Calculated properties

With r2SCAN+U, we obtain for LiFeP2O7 (P-1) a density of 3.84 g/cm³ and an energy above competing phases of 221 meV/atom. With r2SCAN+rVV10, we obtain for Ag1 B1 Hg2 Se4 (I-4, tetragonal) an energy of formation of -0.2 eV/atom. Calculations on Al1 La2 O6 Sc1 (P2₁/c, monoclinic) with r2SCAN yield a density of 6.13 g/cm³, an energy above competing phases of 17 meV/atom and a cohesive energy of 6.95 eV/atom. Calculations on Mn(O₂)(SO₄)·4H₂O (C2/c, monoclinic) with r2SCAN+U+rVV10 yield a largest atomic moment of 2.46 μB, a magnetisation of 0.00 T and a lead of parallel spins over the best other order of -59.7 meV per magnetic atom. Calculations on B2 V1 W1 (I4₁md, tetragonal) with r2SCAN yield a shear modulus of 241 GPa and a Young's modulus of 580 GPa. Calculations on Co1 Mg1 Mn1 Ni3 O7 (C2/m, monoclinic) with HSE06 yield a net moment of 0.3 μB/atom. Calculations on Cl1 F6 Sc1 (Cmcm, orthorhombic) with diffusion Monte Carlo on cohesion (with LDA's fixed nodes, against r2SCAN) yield a correction by diffusion Monte Carlo to the cohesive energy of -0.10 eV per atom. With r2SCAN, we obtain for In3 O5 (Cmcm, orthorhombic) a density of 6.88 g/cm³, an energy above competing phases of 228 meV/atom and a cohesive energy of 4.18 eV/atom. In the lab, Nb1 O5 P1 (P4/n) shows a volume of 11.97 Å³/atom (diffraction). Calculations on Nb1 O5 P1 (P4₂/m, tetragonal) with r2SCAN yield a volume of 11 Å³/atom. Calculations on Au2 Hf1 Pt1 Sr1 (Cmcm, orthorhombic) with r2SCAN yield a density of 12.82 g/cm³, an energy above competing phases of 128 meV/atom, a cohesive energy of 4.97 eV/atom and a states at Fermi level of 0.57 per eV per atom. Calculations on a (131)-oriented surface of N5 Ni2 Th7 (Cmmm, orthorhombic) (spin-unpolarized) with r2SCAN yield a surface energy of 1.3 J/m2. Calculations on C1 Cr1 V1 (P4/nmm, tetragonal) with r2SCAN yield a bulk modulus of 194 GPa. With r2SCAN, we obtain for a (0001)-oriented surface of S19 Sc12 Sr1 (P6₃/mmc, hexagonal) (remark: may be polar) a surface energy of 0.6 J/m2. Measurements on F3 Fe1 (D0_12, R-3c) find a density of 3.52 g/cm³. With r2SCAN+U, we obtain for F3 Fe1 (C2, monoclinic) a density of 3.52 g/cm³ and an energy above competing phases of 78 meV/atom. With r2SCAN+rVV10, we obtain for Be1 F4 Li2 (Pnma, orthorhombic) a density of 2.64 g/cm³, an energy above competing phases of -4 meV/atom and a cohesive energy of 4.88 eV/atom. With r2SCAN, we obtain for V6C5 (Cmmm) (no spin) a density of 5.80 g/cm³, a cohesive energy of 6.54 eV/atom and a states at Fermi level of 0.563 per eV per atom.